Benchmark for WP2 (Cmc21)

### Highest zone-center phonon (calculated without LO-TO splitting)
| source | value | notes |
|---|---|---|
| DFT (PBEsol) | 538.1 cm⁻¹ | calculated |
| MACE-MPA-0 (machine-learned potential) | 432.4 cm⁻¹ | calculated |
| PET-OMAD-S (machine-learned potential) | 520.3 cm⁻¹ | calculated |
| r2SCAN meta-GGA | 545.1 cm⁻¹ | calculated |
| lab | 550 cm⁻¹ | single crystal, Raman scattering |

### Density
| source | value | notes |
|---|---|---|
| DFT (PBEsol) | 9.372 g/cm³ | calculated |
| DFT-LDA | 9.467 g/cm³ | calculated |
| DFT (PBE) | 9.128 g/cm³ | calculated |
| r²SCANh | 9.28 g/cm³ | calculated |
| r2SCAN meta-GGA | 9.2 g/cm³ | calculated |
| r²SCAN+rVV10 | 9.26 g/cm³ | calculated |
| lab | 9.17 g/cm³ | MoP2 type |

### Band gap
| source | value | notes |
|---|---|---|
| LAK | 0.00 eV | calculated |
| r²SCAN-L | 0.00 eV | calculated |
| GAM | 0.00 eV | calculated |
| BLYP | 0.00 eV | calculated |
| r²SCANh | 0.00 eV | calculated |
| PBEsol+SOC | 0.00 eV | calculated |
| AM05 | 0.00 eV | calculated |
| HSE06 hybrid DFT | 0.00 eV | calculated |
| DFT-LDA | 0.00 eV | calculated |
| DFT (PBE) | 0.00 eV | calculated |
| MS2 | 0.00 eV | calculated |
| r2SCAN meta-GGA | 0.00 eV | calculated |
| DFT (PBEsol) | 0.00 eV | calculated |
| PW91 | 0.00 eV | calculated |
| lab | 0 eV | a metal, no gap |